Ga3NPAs (Imm2), on the lattice of Al3NPAs by PET-OMAD-S (machine-learned potential) => lowest zone-centre optic mode frequency (negative when imaginary) 72.86 cm-1
Bi₂OS₂ (P4/nmm, #129), +4.5% shear strain between [001] and [100] by HSE06+D3 => theoretical bandgap 1.15 eV [measured: Bi2OS2 (P4/nmm): optical gap = 0.99 eV (from a Tauc plot that assumes a direct transition, at an unstated temperature, by diffuse reflectance, on a powder)]
NiAg4Al5 (P4/mmm) by DFT-PBEsol => theoretical bandgap 0.00 eV
Ag-Cu-Al compound AgCu₂Al (Ama2, #40), on the lattice of AgCu2Sn by DFT-PBEsol => resistivity ρ at 300 K 10.5 μΩ·cm
lanthanum aluminum telluride (LaAlTe₂) (Pm, #6) by r2SCAN+SOC => harmonic average of the effective mass of holes over crystal directions 0.185 m0
Na₂Ga₂OSe₃ (C2, #5), -1% uniaxial strain along [010] by DFT (r2SCAN) => cell length a 10.51 Å, unit-cell parameter b 6.321 Å, lattice parameter c 6.138 Å, theoretical density 4.088 g cm⁻³, mean nearest-neighbour (NN) spacing 2.196 Å, smallest first-neighbour distance of selenium 2.392 Å
LiC₂O₂ (C2/m, #12) by DFT-PBEsol => average volume per atom 11.1 Å^3/atom
ZrSiC₂ (P6₃mc, #186) by EV93 => harmonic average of the effective mass of holes over crystal directions 0.286 m0
strontium hafnium vanadium oxide (SrHfV₂O₈) (C2/m, #12) by vdW-DF2 => formation energy per atom -3.25 eV per atom
indium gallium phosphide (InGaP₂) (Cmmm, #65), at 6 GPa by DFT (r2SCAN) => longest In bond length in the first coordination shell 2.526 Å, ΔV/V_0 -7.056 %
nickel disulphide (Pnnm, #58), on the lattice of NiSe2 by DFT (r2SCAN) => mean nearest-neighbour (NN) spacing 2.240 Å, average S-site bond length (4 nearest neighbors) 2.410 Å
ScSbNi₂O₆ (R3, #146), -1% biaxial strain in the (11-20) plane by vdW-DF2 (remark: not the ground state) => maximum atom-resolved spin moment 1.581 Bohr magnetons [measured: unstrained ScSbNi2O6 (R3): ordered moment = 1.72 μB (for Ni, 4 K, neutron powder diffraction)]
Al-Sn compound Al₄Sn (I4/m, #87) by hybrid DFT (HSE06) (remark: without LO-TO splitting) => highest-frequency Γ mode without LO–TO splitting 261 cm-1
cesium magnesium bismuth bromide (CsMgBiBr₆) (P312, #149) by SOGGA (remark: without LO-TO splitting) => highest-frequency Γ mode without LO–TO splitting 245 cm-1
InBiO4 (Cmcm) by hybrid DFT (HSE06) => average volume per atom 15.4 Å^3/atom
Sn2ClF5 (I4mm), on the lattice of Pb2ClF5 by hybrid DFT (HSE06) (remark: without LO-TO splitting) => highest-frequency Γ mode without LO–TO splitting 539 cm-1
Si3GeO8 (Cc) by hybrid DFT (HSE06) => theoretical bandgap 6.82 eV
Fr₄Na₄TeSe₃ (I4mm, #107) by DFT (r2SCAN) => theoretical density 5.085 g cm⁻³, mean nearest-neighbour (NN) spacing 3.263 Å, cell length a 7.243 Å, lattice parameter c 16.79 Å, average bond length from Te to its 4 closest atoms 3.117 Å, average bond length from Se to its 4 closest atoms 2.979 Å
YBiO₂S (P3m1, #156) by r2SCAN+rVV10 => average electron effective mass 0.57 m0
Nb6PdAu (Pm-3) by DFT (r2SCAN) => aggregate compressional wave velocity V_P 5.371 km/s, S-wave velocity of the polycrystalline material 2.691 km/s, elastic Debye temperature θ_D 346.1 K
Ba₃Se₂Te (P-3m1, #164) by PET-OMat-S+D3(BJ) (machine-learned potential) => lowest zone-centre optic mode frequency (negative when imaginary) 58.08 cm-1
ScSb₃Se₄Te₂ (Pm, #6) by rVV10 => lowest zone-centre optic mode frequency (negative when imaginary) 45.22 cm-1
BeCdSe2 (Cm), -0.75% biaxial strain in the (010) plane by DFT-PBEsol => average volume per atom 21.6 Å^3/atom
platinum telluride (PtTe) (R-3m, #166), +1.6% biaxial strain in the (0001) plane by HSE06+D3(BJ) => mean density of states in a window of roughly ±0.2 eV centred on E_F 0.368 states/eV per atom, mean Fermi speed 10.03 10⁵ m/s, E_strained − E_unstrained 5.877 meV/atom, average in-plane stress (σ_xx + σ_yy)/2 (tensile > 0) 2.748 GPa
KNa₂Au₃SbP (R3m, #160) by DFT (r2SCAN) => harmonic average of the effective mass of holes over crystal directions 0.208 m0, maximum zone-centre vibrational frequency of the computational cell 328.8 cm-1, mixing enthalpy with respect to R-3m KNa₂Au₃P₂ and R-3m KNa₂Au₃Sb₂ 7.512 meV/atom
Pt-Ni compound Pt₇Ni₂ (P-31m, #162), at 2.5 GPa by vdW-DF-cx => magnetic moment 0.36 μ_B/atom
PdNiGe2Si2 (R-3m), on the lattice of CoNiGe2Si2 by DFT (LDA) => mean density of states in a window of roughly ±0.2 eV centred on E_F 0.322 states/eV per atom
Ti-Rh-Pd compound Ti₃Rh₂Pd (P4/mmm, #123) by DFT-PBEsol => mean density of states in a window of roughly ±0.2 eV centred on E_F 1.299 states/eV per atom, spin polarisation in the vicinity of the Fermi level 1.91 %, isotropic shear modulus μ (Hill approximation) 48.76 GPa, E_Hill 135.0 GPa, C11 250.7 GPa, C12 141.8 GPa
Na2SiN2 (C2/m) by PET-OMat-S (machine-learned potential) => isotropic shear modulus μ (Hill approximation) 13.15 GPa, E_Hill 35.68 GPa, Poisson's ratio (Hill) 0.356
magnesium vanadium oxide (MgVO₃) (Cmcm, #63), +0.8% biaxial strain in the (100) plane by hybrid DFT (HSE06) => maximum atom-resolved spin moment 0.787 Bohr magnetons, E_strained − E_unstrained 1.544 meV/atom, average in-plane stress (σ_xx + σ_yy)/2 (tensile > 0) 2.220 GPa
barium strontium oxide (BaSr₃O₄) (Cmmm, #65) by rigid-ion Morse (force field) => average volume per atom 17.9 Å^3/atom
MgZnSiO₄ (Cmc2₁, #36) by r2SCAN+D4 => average electron effective mass 0.35 m0